rock-salt SbY by r²SCAN => V/N 30 Å³/atom [observed: volume 29.28 Å³/atom (diffraction)]
ordered Zn₀.₂Cd₀.₂Hg₀.₆S₀.₄Te₀.₆ (space group No. 6) by PET-OMat-S+D3(BJ) (machine-learned potential) => V/N 30 Å³/atom
BaSrPt2Ga2 (space group P-3m1) by r²SCAN => V/N 25 Å³/atom
CuOSZn (space group No. 156) by GGA-PBEsol => V/N 14 Å³/atom